Simulation summary

compound, space group, case, theory, remark, result, measured
Pd₃Rh₂, #139, on the lattice of Rh2Ni3, SOGGA, -, electronic DOS in a window of about ±0.2 eV centered on the Fermi energy 1.250 states/eV per atom, -
L12 Ir₃Ti, -, +2% biaxial strain in the (001) plane, TPSS, -, electronic DOS in a window of about ±0.2 eV centered on the Fermi energy 0.669 states/eV per atom; ⟨vF⟩ 4.805 10⁵ m/s, -
AuNNbZr₂, #123, -, WC, -, electronic DOS in a window of about ±0.2 eV centered on the Fermi energy 0.598 states/eV per atom, -
ordered W₀.₇₅Mo₀.₂₅C, #35, -, PBEsol, -, electronic DOS in a window of about ±0.2 eV centered on the Fermi energy 0.172 states/eV per atom; VRH shear modulus G 287.0 GPa; VRH Young's modulus 694.9 GPa; Poisson's ratio (Hill) 0.211; longitudinal sound speed in the polycrystalline material 7.458 km s⁻¹; polycrystalline shear wave velocity 4.515 km s⁻¹, -
cubic antiperovskite AuCa₃N, -, +2.4% uniaxial strain along [001], MS-PBEl, -, electronic DOS in a window of about ±0.2 eV centered on the Fermi energy 0.542 states/eV per atom; elastic strain energy 3.788 meV/atom; uniaxial stress σ (positive in tension) 2.147 GPa, -
AgAl₂NiTi₂, #187, -, HSE06, -, electronic DOS in a window of about ±0.2 eV centered on the Fermi energy 0.672 states/eV per atom, -
Co₆MoTi, #123, -, HSE06, -, electronic DOS in a window of about ±0.2 eV centered on the Fermi energy 0.338 states/eV per atom, -
MgIrGa, I4mm, -1% biaxial strain in the (001) plane, vdW-DF3-opt2, -, electronic DOS in a window of about ±0.2 eV centered on the Fermi energy 0.382 states/eV per atom; ⟨vF⟩ 3.467 10⁵ m/s; elastic strain energy 1.884 meV/atom; mean in-plane stress (negative in compression) -1.938 GPa, -
Mn3Si, Fm-3m, -, r²SCAN, -, electronic DOS in a window of about ±0.2 eV centered on the Fermi energy 0.438 states/eV per atom; ⟨vF⟩ 2.918 10⁵ m/s; DOS spin polarization near EF -90.77 %; max. atomic spin moment ms 1.652 μB, "ordered moment = 0.19 μB (single crystal, for Mn, single-crystal neutron diffraction)"
WMoVCrC2, P4mm, -, LAK, -, electronic DOS in a window of about ±0.2 eV centered on the Fermi energy 0.452 states/eV per atom, -
CaCu2Al, R-3m, -, LDA, -, electronic DOS in a window of about ±0.2 eV centered on the Fermi energy 0.446 states/eV per atom; ⟨vF⟩ 7.290 10⁵ m/s, -
2H-elemental silver, -, -2% biaxial strain in the (11-20) plane, LDA, -, electronic DOS in a window of about ±0.2 eV centered on the Fermi energy 0.265 states/eV per atom; ⟨vF⟩ 13.76 10⁵ m/s; elastic strain energy 6.614 meV/atom; mean in-plane stress (negative in compression) -2.874 GPa, -
NY₃Zn, #47, -, LDA, -, electronic DOS in a window of about ±0.2 eV centered on the Fermi energy 0.672 states/eV per atom, -
ordered Ba₀.₇₅Ca₀.₂₅, #123, on the lattice of Ba3Sr, LDA, "doubtful: the average over energy may be far from the value at the Fermi level itself, and can even change the other way", electronic DOS in a window of about ±0.2 eV centered on the Fermi energy 1.456 states/eV per atom, -
AsNSr₆, #12, -, r²SCAN, -, electronic DOS in a window of about ±0.2 eV centered on the Fermi energy 0.752 states/eV per atom, -
PbNb2GaSb2, P-4m2, -, r²SCAN, -, electronic DOS in a window of about ±0.2 eV centered on the Fermi energy 0.374 states/eV per atom, -
Zr3ScCd4, I4mm, -, WC, -, electronic DOS in a window of about ±0.2 eV centered on the Fermi energy 0.573 states/eV per atom, -
ordered YAs₀.₇₅Sb₀.₂₅, #65, on the lattice of Sc4As3Sb, MN12-L, -, electronic DOS in a window of about ±0.2 eV centered on the Fermi energy 0.104 states/eV per atom, -
B1 indium(III) nitride, -, -1.6% biaxial strain in the (110) plane, optB88-vdW, -, electronic DOS in a window of about ±0.2 eV centered on the Fermi energy 0.075 states/eV per atom; elastic strain energy 7.114 meV/atom; mean in-plane stress (negative in compression) -5.514 GPa, -
Au₃Pt, #12, -1.2% biaxial strain in the (001) plane, optB88-vdW, -, electronic DOS in a window of about ±0.2 eV centered on the Fermi energy 0.397 states/eV per atom; ⟨vF⟩ 7.753 10⁵ m/s, -
NbO₆Pb₂Ti, #123, -1% biaxial strain in the (001) plane, SCAN+rVV10, -, electronic DOS in a window of about ±0.2 eV centered on the Fermi energy 0.245 states/eV per atom; elastic strain energy 3.379 meV/atom; mean in-plane stress (negative in compression) -4.035 GPa, -
AsSeTlZn, #160, -, r²SCAN-L, -, electronic DOS in a window of about ±0.2 eV centered on the Fermi energy 0.036 states/eV per atom, -
GeSn6C, P3m1, +2.4% biaxial strain in the (0001) plane, r²SCAN, -, electronic DOS in a window of about ±0.2 eV centered on the Fermi energy 0.286 states/eV per atom; elastic strain energy 9.742 meV/atom; mean in-plane stress (negative in compression) 2.232 GPa, -
TaAg2Cu3, P4mm, at 8 GPa, r²SCAN+D3(BJ)-ATM, -, electronic DOS in a window of about ±0.2 eV centered on the Fermi energy 0.476 states/eV per atom, -
NbTa₂W₂, #107, -, optB88-vdW, -, electronic DOS in a window of about ±0.2 eV centered on the Fermi energy 0.842 states/eV per atom, -
N₄Nb₂RuTi, #164, on the lattice of TiMo2RuN4, r²SCAN+SOC, -, electronic DOS in a window of about ±0.2 eV centered on the Fermi energy 0.553 states/eV per atom, -
CuRu₃Ti₄, #47, on the lattice of Ti4Co3Cu, PBEsol, -, electronic DOS in a window of about ±0.2 eV centered on the Fermi energy 0.581 states/eV per atom, -
γ′-Co₃Ta, -, "+2.4% biaxial strain in the (111) plane, other dimensions held", PBEsol, -, electronic DOS in a window of about ±0.2 eV centered on the Fermi energy 1.072 states/eV per atom; ⟨vF⟩ 2.366 10⁵ m/s; elastic strain energy 26.25 meV/atom; mean in-plane stress (negative in compression) 14.15 GPa, -
L11 PtCu, R-3m, -, TPSS, -, electronic DOS in a window of about ±0.2 eV centered on the Fermi energy 0.420 states/eV per atom; ⟨vF⟩ 7.535 10⁵ m/s, -
CuNiSiSr, #186, -, revTPSS, -, electronic DOS in a window of about ±0.2 eV centered on the Fermi energy 0.463 states/eV per atom, -
MnPd2Pb, Fm-3m, "+2.4% biaxial strain in the (001) plane, other dimensions held", TM, -, electronic DOS in a window of about ±0.2 eV centered on the Fermi energy 0.497 states/eV per atom; ⟨vF⟩ 6.318 10⁵ m/s; DOS spin polarization near EF -1.99 %; max. atomic spin moment ms 4.065 μB; elastic strain energy 14.36 meV/atom; mean in-plane stress (negative in compression) 5.499 GPa, -
B₂W₂Zr, #139, -, PBEsol, -, "electronic DOS in a window of about ±0.2 eV centered on the Fermi energy 0.309 states/eV per atom; intraband plasma frequency ωp (isotropic average) 5.198 eV; ωp (basal plane) 5.332 eV; ħω_p,c 4.919 eV; mean ρ0 × λ over crystal directions 13.24 10⁻¹⁶ Ω m²; resistivity–mean free path product in the basal plane 12.41 10⁻¹⁶ Ω m²", -